Calculated properties

[WC] cubic Pt2Sr [Fd-3m, no. 227] (remark: doubtful: it includes the strain energy of another functional's geometry): ΔH_f = -0.84 eV atom⁻¹
[WC] trigonal In3Ni2 [P-3m1, no. 164] (remark: doubtful: it includes the strain energy of another functional's geometry): ΔH_f = -0.22 eV atom⁻¹; vs experiment: formation enthalpy = -103.6 kJ/mol (298.15 K, experimental value quoted from Schmid)
[MS2] trigonal Cu2PbSrP2 [P-3m1, no. 164] (remark: doubtful: it includes the strain energy of another functional's geometry): ΔH_f = -0.38 eV atom⁻¹
[MACE-MPA-0 (machine-learned potential)] cubic AlNiRhTi [F-43m, no. 216]: ΔH_f = -0.78 eV atom⁻¹